Calculated properties

Formula	Space group	System	Theory	Remark	Computed Eg [eV]	experiment
K2HF	P4/mmm	+3% biaxial strain in the (110) plane, other dimensions held	DFT-PBEsol	-	3.74	-
thortveitite-type Mg2As2O7	C2/m	-	GW (G0W0@PBE)	-	5.62	-
Pb2SO5	C2/m, No. 12	(001) in-plane biaxial strain of +2%, no out-of-plane cell relaxation	HSE06@PBE	-	4.38	-
TiMoTe4	P2_1/m, No. 11	+3% (001) biaxial strain	DFT (LDA)	-	0.00	-
GeBi2Sb2Te7	P-3m1, No. 164	-3% uniaxial deformation along [11-20]	HSE06@PBE	doubtful: the step to a band edge, which was taken from another method's bands, may not hold here	0.31	-
SnSi7C8	P3m1	-	DFT (LDA)	-	0.81	-
NaMnF3	Pm-3m, No. 221	-	PBEsol0	not the ground state	3.37	-
TaCuIrCo	Pmmm, No. 47	-	DFT-PBE	-	0.00	-
ordered Ge0.75Si0.25O2	C2/m, No. 12	-	hybrid DFT (HSE06)	-	4.30	-
spinel MgAl2S4	-	+1% (001) biaxial strain	DFT-PBEsol	-	2.32	MgAl2S4 (Pnma): optical gap = 4.33 eV (at 13 K, by optical absorption, on a single crystal)
TlI-type SnS	-	-	LDA (VWN)	-	0.16	SnS (orthorhombic layered, Pnma): band gap = 1.15 eV (80 K, optical absorption)
GeNBr	-	sheet	DFT-PBE	-	1.50	-
WTaSi4	Pmma	-	DFT (r2SCAN)	-	0.00	-
HfZr2TaO8	P-4m2	-1% biaxial strain in the (100) plane	DFT-PBEsol	-	0.00	-
ordered Ge0.5Si0.5O2	F-43m, No. 216	-	GW (G0W0@PBE)	-	7.14	-
Ge3SnO4	-	sheet	SCAN	-	3.05	-